{"formula": "B2 RhGa", "sg": "Pm-3m, no. 221", "xc": "MACE-MPA-0 (a learned potential that was trained on PBE), at its own relaxed structure and not DFT's", "formation enthalpy [eV/atom]": -0.70, "experiment": "formation enthalpy = -146 kJ/mol (give or take 0.024, by direct synthesis calorimetry)"}
{"formula": "defect stannite HgIn₂Te₄", "xc": "RPBE", "ε(0)": 16.6, "experiment": "static permittivity = 11.06 (defect stannite, single crystal, in the basal plane, 300 K, infrared reflectivity)"}
{"formula": "chalcopyrite ZnGeP₂", "sg": "I-42d, no. 122", "xc": "revTPSS", "isotropic modulus of rigidity [GPa]": 48.7, "orientation-averaged Young's modulus [GPa]": 121, "isotropic Poisson ratio ν": 0.247, "C11 [GPa]": 124, "C12 [GPa]": 56.2, "C13 [GPa]": 58.8}
{"formula": "trigonal Mg₃Sb₂", "sg": "P-3m1, no. 164", "xc": "r²SCANh", "cell length a [Å]": 4.565, "lattice parameter c [Å]": 7.224, "experiment": "a = 4.58, c = 7.24 Å (La2O3 type)"}
{"formula": "orthorhombic K₂SO₄", "sg": "Pnma, no. 62", "xc": "revPBE", "volume [A^3/atom]": 17.8, "experiment": "volume = 15.22 Å³/atom (100 K, diffraction)"}
{"formula": "cubic K₂Cd(CN)₄", "sg": "Fd-3m, no. 227", "xc": "r²SCAN+D3", "calculated lowest direct bandgap [eV]": 6.56}
{"formula": "fluorite TbO₂", "case": "4f in valence", "xc": "r²SCAN+rVV10", "calculated E_gap [eV]": 1.11, "experiment": "band gap = 2.0 eV (fluorite, powder, diffuse reflectance)"}
{"formula": "KNbO3", "sg": "Pm-3m", "xc": "hybrid DFT (HSE06)", "cell length a [Å]": 3.981, "experiment": "a = 4.021 Å (cubic perovskite)"}
{"formula": "orthorhombic CsYZnSe₃", "sg": "Cmcm, no. 63", "xc": "DFT-PBE", "calculated lowest direct bandgap [eV]": 2.14, "experiment": "band gap = 2.29 eV ((001) face, optical)"}
{"formula": "orthorhombic MnSO₄", "sg": "Cmcm, no. 63", "xc": "hybrid DFT (HSE06)", "calculated E_gap [eV]": 5.97}
{"formula": "B2 CsCl", "xc": "B3LYP", "ε(0)": 10.4, "experiment": "static permittivity = 7.2"}
{"formula": "tetragonal GdC₂", "xc": "PBE+D3", "remark": "in its own antiferromagnetic order", "magnetization M [μB per atom]": 0.00}